compound & symmetry & system & functional & remark & formation energy [eV/atom] & expt. \\
\hline
TiAl3-type TaPd3 & - & - & HSE06 & - & -0.58 & formation enthalpy = -144.4 kJ/mol (direct synthesis calorimetry at 1473 K) \\
orthorhombic perovskite terbium scandate & - & - & PBEsol & - & -3.63 & - \\
cubic sodium chlorate & - & - & r²SCAN & - & -0.69 & formation enthalpy = -365.8 kJ/mol (298 K) \\
CsCl-type YRh & - & using the r²SCAN-relaxed structure & RPA & - & -0.85 & formation enthalpy = -152 kJ/mol, or -0.789 eV/atom (298 K, high temperature calorimetry) \\
NbRh3 & Pm-3m & - & HSE06 & - & -0.68 & - \\
MnPt & P4/mmm & - & HSE06 & - & -0.86 & - \\
Ba3Sr2Ti5O15 & C2/m & - & PBE+D3 & - & -3.20 & - \\
ScCu2 & I4/mmm & - & r²SCAN0 & - & -0.25 & - \\
Li2MoO3(TeO3) & P21/c & - & rev-vdW-DF2 & - & -1.93 & - \\
Tl4CdI6 & P4/mnc & - & SCAN & - & -0.68 & - \\
ilmenite-type cobalt metatitanate & - & - & BLYP & - & -2.22 & formation enthalpy = -2.503 eV/atom (298 K, Kubaschewski's thermochemical tables) \\
half-Heusler LuPtBi & - & - & LAK & - & -0.97 & - \\
rock-salt sodium iodide & - & - & PET-OMATPES (a learned potential that was trained on r²SCAN), at its own relaxed structure and not DFT's & - & -1.50 & formation enthalpy = -1.49 eV/atom (298 K) \\
CsCl-type HfRu & - & - & BLYP & - & -0.81 & formation enthalpy = -184 kJ/mol (by calorimetry) \\
rock-salt neodymium(III) nitride & - & - & r²SCAN & - & -1.60 & formation enthalpy = -73 kcal/mol (NaCl type) \\
Pb2V2O5(SeO3)2 & P-1 & - & PBE0 & - & -1.58 & - \\
LuNi2B2C & I4/mmm & - & PBE+D3 & - & -0.52 & - \\
double perovskite tricalcium tungstate & - & - & PBE & - & -2.81 & formation enthalpy = -2930 kJ/mol (298 K, thermochemical tables) \\
LuCo3 & R-3m & - & r²SCAN0 & - & -0.17 & - \\
orthorhombic CuFe2S3 & - & - & HSE06 & - & -0.66 & - \\
Nd4InSbS9 & P43212 & - & rVV10 & - & -1.61 & - \\
Cu3Au-type PdCu3 & - & - & PET-OMATPES (a learned potential that was trained on r²SCAN), at its own relaxed structure and not DFT's & - & -0.10 & - \\
heazlewoodite (nickel subsulphide) & - & - & PBEsol & - & -0.46 & formation enthalpy = -216 kJ/mol (298.15 K, high-temperature oxide-melt solution calorimetry) \\
caesium tin iodide & Pnma & - & r²SCAN+D3 & it relaxed far from the starting structure & -1.06 & - \\
hexagonal Laves phase NbFe2 & - & - & BLYP & - & -0.12 & formation enthalpy = -61.4 kJ/mol, or -0.212 eV/atom (C14) \\
B20 chromium monosilicide & - & - & optB88-vdW & - & -0.16 & formation enthalpy = -15 kcal/mol (298 K) \\
fluorite-type CoSi2 & Fm-3m & - & optB88-vdW & - & -0.37 & formation enthalpy = -98.7 kJ/mol (powder, 298 K, Knudsen effusion mass spectrometry) \\
Sr3Cu2Sc2O5S2 & I4/mmm & - & PBE & - & -2.40 & - \\
BaZnOS & Cmcm & - & BLYP & - & -1.87 & - \\
Co2MnGe & Fm-3m & - & r²SCAN & - & -0.27 & formation enthalpy = -126.4 kJ/mol (powder, 298 K, high-temperature direct synthesis calorimetry) \\
Zn2GeO4 & R-3 & - & SCAN & - & -1.72 & - \\
B1 caesium hydride & - & - & PBEsol & - & -0.20 & formation enthalpy = -56 kJ/mol \\